PET-OMat-S (machine-learned potential) predicts that tetragonal CoZn₃Te₄ (space group P-42m) has a bulk modulus of 45 GPa.
DFT (PBEsol) gives Ag3Cd (space group Pm-3m) a volume of 17.4 Å³ per atom.
HSE12s+SOC predicts that stannite Cu2HgGeS4 (space group I-42m) (+3.38% shear strain between [001] and [110]) has a calculated smallest direct gap of 1.422 eV, an energy relative to the unstrained cell of 2.901 meV/atom and a shear stress of 1.360 GPa. Experimentally, unstrained Cu2HgGeS4 (high-temperature orthorhombic, Pmn21) has a band gap of 1.6 eV.
PET-OMAD-S (machine-learned potential) gives Ti2ZnAl3 (space group P63/mmc) (remark: without LO-TO splitting) a highest zone-center phonon of 529 cm⁻¹.
DFT (PBEsol) gives ZnZr3Ti2 (space group P4/mmm) (on the lattice of MgZr3Ti2) (remark: doubtful) a resistivity from phonons at 300 K (in the basal plane) of 153.1 μΩ cm, a resistivity from phonons at 300 K (along c) of 229.8 μΩ cm, an electron-phonon coupling constant λ of 2.585 and an electrons' mean free path at 300 K of 0.973 nm.
hybrid DFT (HSE06) gives GaBiS2 (space group P2/c) (remark: doubtful: it includes the strain energy of another functional's geometry) a formation energy of -0.48 eV per atom.
DFT (PBEsol) predicts that trigonal MoCo₂Au₂ (space group P-3m1) has a magnetic moment of 0.35 μB per atom.
hybrid DFT (HSE06) predicts that orthorhombic tungstic oxide (WO₃) (space group Pbcm) (under uniaxial strain of -1.5% in the [100] direction) has a volume of 13.8 Å³ per atom. Experiment gives unstrained WO3 (P21/c) a volume of 13.24 Å³/atom (diffraction).